{"compound": "AuCu9Ga2", "space_group": "P3m1", "system": "-0.8% biaxial strain in the (0001) plane", "method": "DFT-PBE", "E_strained − E_unstrained [meV per atom]": 1.142, "direction-averaged in-plane stress σip (positive for tension) [GPa]": -1.446}
{"compound": "D03 AlFe₃", "system": "5 GPa", "method": "DFT (LDA)", "N(E) within ~0.2 eV of EF [states/eV per atom]": 0.975, "average vF [10⁵ m/s]": 2.170, "spin polarization near the Fermi level [%]": -16.16, "largest single-site spin moment (m_max) [μ_B]": 2.259, "measured": "AlFe3 (Fm-3m) at ambient pressure: ordered moment = 1.46 μB (for Fe, Fe II site, average)"}
{"compound": "O₆Pb₂TiZr", "space_group": "Fm3̄m, No. 225", "method": "AM05", "theoretical smallest direct gap [eV]": 2.453}
{"compound": "MnSe", "space_group": "P6₃/mmc, No. 194", "method": "SCAN", "remark": "not the ground state; doubtful: it relaxed to a cell whose proportions differ from the given one's by over 8%", "total magnetic moment per atom [μB per atom]": 2.50}
{"compound": "NbRh", "space_group": "P4/mmm, No. 123", "method": "DFT-r2SCAN", "E_f [eV/atom]": -0.46}
{"compound": "Dion–Jacobson layered perovskite Ca₂CsNb₃O₁₀", "space_group": "P4/mmm, No. 123", "method": "HSE06@PBE", "theoretical smallest direct gap [eV]": 4.054, "measured": "Ca2CsNb3O10 (Pna21): band gap = 3.65 eV (powder, diffuse reflectance)"}
{"compound": "CdMgS₂", "space_group": "P3m1, No. 156", "system": "-3% [112̄0] uniaxial strain", "method": "DFT-PBEsol", "min. optical phonon freq. at Γ (imag. as negative) [cm-1]": 56.42, "one-third of the trace of the high-frequency dielectric tensor": 5.037, "zero-frequency electronic refractive index (directional average)": 2.244}
{"compound": "Ge₄NiPt₂Ru", "space_group": "Pm, No. 6", "method": "DFT-PBEsol", "shortest center-to-vertex distance in the Ru coordination polyhedron [angstrom]": 2.475, "first-shell Ru bond distance (max.) [angstrom]": 3.006}
{"compound": "O₄TaY", "space_group": "Cmmm, No. 65", "method": "GW (G0W0 from PBE)", "theoretical smallest direct gap [eV]": 4.277, "measured": "O4TaY (C2/c): optical gap = 5.0 eV (single crystal, absorption edge from Tauc plots of polarized transmittance)"}
{"compound": "B2 MnPd", "space_group": "Pm3̄m, No. 221", "method": "DFT-PBEsol", "remark": "not the ground state", "lattice parameter along the a axis [angstrom]": 3.073, "crystal density [g/cm3]": 9.233, "mean nearest-neighbour distance [angstrom]": 2.661, "shortest interatomic distance involving Pd [angstrom]": 2.661, "measured": "a = 3.15 Å (diffraction)"}
{"compound": "GaInPSb", "space_group": "Cm, No. 8", "method": "rVV10", "cell volume per atom [Å³ per atom]": 28.6}
{"compound": "CrSSe", "system": "two-dimensional (2D) nanosheet", "method": "MS2", "total magnetic moment per atom [μB per atom]": 0.75}
{"compound": "In₄SSe₃", "space_group": "P3m1, No. 156", "system": "+2% (0001) biaxial strain", "method": "SevenNet-0+D3(BJ) (machine-learned potential)", "E_strained − E_unstrained [meV per atom]": 5.844, "direction-averaged in-plane stress σip (positive for tension) [GPa]": 1.524}
{"compound": "CoO₆TeY", "space_group": "P3̄1c, No. 163", "method": "PBE+U", "cell volume per atom [Å³ per atom]": 12.2}
{"compound": "O₈Sn₃W", "space_group": "Pmmm, No. 47", "system": "under biaxial strain of +1% in the (100) plane, other dimensions fixed", "method": "DFT-PBEsol", "theoretical energy band gap [eV]": 0.00}
{"compound": "FeMnSSe", "space_group": "R3m, No. 160", "system": "+2.4% (101̄0) biaxial strain", "method": "vdW-DF", "remark": "doubtful", "N(E) within ~0.2 eV of EF [states/eV per atom]": 0.453, "spin polarization near the Fermi level [%]": 62.28}
{"compound": "MoS₈W₃", "space_group": "Imm2, No. 44", "system": "+2.4% [001] uniaxial strain", "method": "PBE+D3(BJ)", "E_strained − E_unstrained [meV per atom]": 6.810, "uniaxial stress (+ tensile, − compressive) [GPa]": 5.263}
{"compound": "Cd₄S₂SeTe", "space_group": "Pmm2, No. 25", "system": "3 GPa", "method": "r2SCAN+rVV10", "N(E) within ~0.2 eV of EF [states/eV per atom]": 0.134}
{"compound": "NbO₆Ta₂", "space_group": "P3̄m1, No. 164", "method": "DFT-PBE", "cell volume per atom [Å³ per atom]": 10.4}
{"compound": "HgPbSe₂", "space_group": "P3m1, No. 156", "method": "DFT-PBE", "theoretical smallest direct gap [eV]": 0.529}
{"compound": "NbMoV2O8", "space_group": "Pmmm", "method": "DFT-r2SCAN", "total magnetic moment per atom [μB per atom]": 0.35}
{"compound": "GeI₆K₂Sn", "space_group": "Pm, No. 6", "method": "HSE06@PBE", "theoretical energy band gap [eV]": 2.52}
{"compound": "KLaO₆Zr₂", "space_group": "P4/mmm, No. 123", "method": "DFT-PBE", "cell volume per atom [Å³ per atom]": 14.3}
{"compound": "BrCaCsI₂", "space_group": "Pmmm, No. 47", "method": "RPBE", "cell volume per atom [Å³ per atom]": 48.2}
{"compound": "CuLiS₈Ti₄", "space_group": "F4̄3m, No. 216", "system": "-2% [111] uniaxial strain", "method": "GFN1-xTB (tight binding)", "N(E) within ~0.4 eV of EF [states/eV per atom]": 0.919, "E_strained − E_unstrained [meV per atom]": 1.789, "uniaxial stress (+ tensile, − compressive) [GPa]": -1.733}
{"compound": "PtSSe₃V", "space_group": "P3m1, No. 156", "system": "under biaxial strain of +1.6% in the (0001) plane, other dimensions fixed", "method": "PBE+D3(BJ)", "total magnetic moment per atom [μB per atom]": 0.20}
{"compound": "rock-salt CaS", "method": "GLLB-SC", "directionally averaged hole effective mass (harmonic mean) [m₀]": 0.615}
{"compound": "TiAgAl2", "space_group": "R3m", "method": "PET-OMat-S (machine-learned potential)", "E_f [eV/atom]": -0.07}
{"compound": "HfO₈Ti₃", "space_group": "Cm, No. 8", "system": "-0.5% (100) biaxial strain", "method": "PW91", "remark": "doubtful", "effective mass of electrons [m₀]": 2.27}
{"compound": "Mo₃S₄Se₄W", "space_group": "Pm, No. 6", "system": "-1% (001) biaxial strain", "method": "HSE06@PBE", "theoretical energy band gap [eV]": 1.22}
{"compound": "GeMgO₂", "space_group": "Cmc2₁, No. 36", "method": "rev-vdW-DF2", "lattice parameter along the a axis [angstrom]": 4.291, "cell parameter along the b axis [angstrom]": 4.511, "lattice parameter c [angstrom]": 9.954, "crystal density [g/cm3]": 4.444, "mean nearest-neighbour distance [angstrom]": 1.943, "shortest center-to-vertex distance in the Ge coordination polyhedron [angstrom]": 1.906}
{"compound": "O₅VW", "space_group": "I4mm, No. 107", "system": "12 GPa", "method": "DFT-PBE", "Fermi-level density of states [states/eV per atom]": 0.286, "spin polarization near the Fermi level [%]": 2.96, "largest single-site spin moment (m_max) [μ_B]": 0.099}